DFT results

When NaLi2GaF6 in R3, no. 146 is calculated with r2SCAN (remark: without LO-TO splitting), the highest zone-center phonon is 545 cm-1.

We ran r2SCAN on Li2SiF6 (lithium hexafluorosilicate) in P-3m1, no. 164 (remark: without LO-TO splitting) and found that its highest zone-center phonon is 742 cm-1.

When NaLiAs2Te4 in R-3m is calculated with r²SCAN+rVV10 (remark: without LO-TO splitting), the highest zone-center phonon is 273 cm-1.

We ran r2SCAN on K2TaSbO6 in Fm-3m, no. 225 (remark: without LO-TO splitting) and found that its highest zone-center phonon is 887 cm-1.

We ran r²SCAN+rVV10 on CdGaSbS in R3m, no. 160 (remark: without LO-TO splitting) and found that its highest zone-center phonon is 307 cm-1.

When K2PdBr4 (potassium tetrabromopalladate(II)) in P4/mmm, no. 123 is calculated with r²SCAN+rVV10 (remark: without LO-TO splitting), the highest zone-center phonon is 250 cm-1. Experimentally, it has a highest zone-centre phonon of 254 cm⁻¹ (powder, far-infrared spectrum).

When PbZn(SCN)4 in C2, no. 5 is calculated with r2SCAN (remark: without LO-TO splitting), the highest zone-center phonon is 2208 cm-1.

When Li2BeH4 (lithium tetrahydroberyllate) in Pc, no. 7 is calculated with r2SCAN (remark: without LO-TO splitting), the highest zone-center phonon is 1738 cm-1.

We ran r2SCAN on NaOH·H2O in Pna2_1, no. 33 (remark: without LO-TO splitting) and found that its highest zone-center phonon is 3612 cm-1.

When LaI2Br in Cmcm, no. 63 is calculated with r²SCAN+rVV10 (remark: without LO-TO splitting), the highest zone-center phonon is 163 cm-1.

We ran r2SCAN on Rb2HgO2 in R-3m (remark: without LO-TO splitting) and found that its highest zone-center phonon is 602 cm-1.

When SrBrO2(ClO2) in Cm, no. 8 is calculated with r2SCAN (remark: without LO-TO splitting), the highest zone-center phonon is 810 cm-1.